Simulation summary

According to r²SCAN+rVV10, intermetallic CaMgBi [I4/mmm] has an atomic volume of 27.9 Å³ per atom.

According to r²SCAN+rVV10, YAB (YAB) has an atomic volume of 8.9 Å³ per atom. Experimentally, YAl3(BO3)4 (R32) has a volume of 9.03 Å³/atom (diffraction).